Simulation summary

Calculations on the (0 1 0) facet of MnP-type PdSi (5.2 Å slab) with PBEsol yield a work function Φ of 4.63 eV.

Calculations on SnSi₄GeN₈ (Pm) with r2SCAN yield a ρ_calc of 4.233 g/cm3, a mean NN distance of 1.755 angstrom, a unit-cell edge length a of 7.822 angstrom, a b lattice parameter of 3.010 angstrom, a lattice parameter c of 7.945 angstrom and a lattice parameter β (conventional cell) of 119.3 deg.

Calculations on a neutral tin antisite on the silicon site (site 2 of 2) in SnGeSi₂O₈ (Cmm2) (relative to the pure elements, supercell of 24 atoms) with PBE (remark: doubtful) yield a ΔE_f of 3.95 eV.

With r²SCAN+SOC, we obtain for a sheet of GaTlTeS (R3m) (1-layer) (remark: doubtful) an E_vac − E_VBM of 4.48 eV.

Calculations on MoSeTe (R3m) with r²SCAN+D3(BJ) yield a unit-cell edge length a of 3.421 angstrom, a lattice parameter c of 20.23 angstrom, a ρ_calc of 7.352 g/cm3, a mean NN distance of 2.596 angstrom and an average distance from Mo to its 6 nearest neighbors of 2.624 angstrom.

Calculations on neutral interstitial oxygen in θ-Al₂O₃ (O-rich case, periodic cell with 60 atoms) with SevenNet-0 (machine-learned potential) yield a ΔE_f of 2.42 eV.

With HSE06, we obtain for a sheet of MoWS₄ (Cm) (N = 2 layers) a theoretical electronic band gap of 1.84 eV. Experiment gives MoWS4 (alloy, P63/mmc) an optical gap of 1.87 eV (1 layer, reflectance contrast at room temperature).

Calculations on the (0 0 1) facet of diamond cubic Si (hydrogen-terminated film, 12.2 Å thick) with PBE yield an E_vac − E_VBM of 4.99 eV.

Calculations on In3Se2S (Cm) with rev-vdW-DF2 yield a directionally averaged hole effective mass (harmonic mean) of 0.117 m0.

With PBE, we obtain for silicon-site boron (site 1 of 2) in ZrHfSi₂O₈ (I4̄m2) (1 out of 6) a net spin magnetisation per cell of 1 Bohr magnetons and a largest single-site spin moment (m_max) of 0.238 Bohr magnetons.

With PBEsol, we obtain for the (112̄0) facet of Ga₂PSb (P3m1) (8.1 Å slab) an E_vac − E_VBM of 4.97 eV.

With LDA, we obtain for a sheet of BiSn₂Sb₃Te₈ (Pm) (1-layer) a m_e* of 0.10 m0.

With optB88-vdW, we obtain for silicon-site antimony (site 5 of 5) in Si₄C (I4̄m2) (12.5% Sb-doped) a density of states N(E) averaged over approximately E_F ± 0.4 eV of 0.205 states/eV per atom.

With LDA, we obtain for a neutral germanium vacancy in Ge₃Si₃N₈ (P6̄) (28-atom host supercell) (remark: doubtful: the moment doesn't fit the electron count, so bands are partly filled on this k-mesh) a net spin magnetisation per cell of 3.781 Bohr magnetons and a largest single-site spin moment (m_max) of 0.571 Bohr magnetons.

Calculations on tellurium-site chlorine (site 1 of 3) in Pt₄Se₅Te₃ (P3m1) (1 out of 9) with optB88-vdW yield a density of states N(E) averaged over approximately E_F ± 0.4 eV of 0.336 states/eV per atom.

Calculations on Sb₄Se₃Te₃ (C2/m) with LDA (remark: doubtful: it includes the strain energy of another functional's geometry) yield a formation energy per atom of -0.16 eV/atom.

Calculations on a sheet of Zr₂HfSe₆ (R3̄) (N = 2 layers) with r²SCAN+D3(BJ) yield a mean NN distance of 2.674 angstrom, a vertical height h between the lowest and highest atoms of 9.333 angstrom and an average interlayer spacing of 6.205 angstrom.

Calculations on the (1 1 0) facet of fcc Co (5.0 Å slab) with PBE yield a mean NN distance of 2.398 angstrom, a geometric slab thickness excluding atomic radii of 3.457 angstrom and a smallest interatomic separation of 2.398 angstrom.

Calculations on a neutral Ni vacancy (site 2 of 3) in Ni3SO6 (R3) (40-atom cell, from the pure elements) with PBE yield a ΔE_f of 0.39 eV.

Calculations on the (0 0 1) facet of Pt2Mo-type Ni₂V (7.4 Å slab) with LDA yield a work function Φ of 5.27 eV.

With r2SCAN, we obtain for a neutral niobium vacancy in Nb₂CAl MAX phase (P6₃/mmc) (32-atom host supercell) a density of states N(E) averaged over approximately E_F ± 0.4 eV of 0.368 states/eV per atom.

Calculations on the (311) surface of Li2O (Fm-3m) (12.6 Å film) with HSE06@PBE yield a theoretical electronic band gap of 4.09 eV. Measurements on bulk Li2O (Fm-3m) find a band gap of 8.0 eV (single crystal).

With PBEsol, we obtain for a (001) film of KI (thickness ~10 Å, Cs replacing the outermost K atoms) a theoretical electronic band gap of 3.79 eV.

With PBE, we obtain for Na2Au (I4/mcm) a density of states N(E) averaged over approximately E_F ± 0.4 eV of 0.292 states/eV per atom.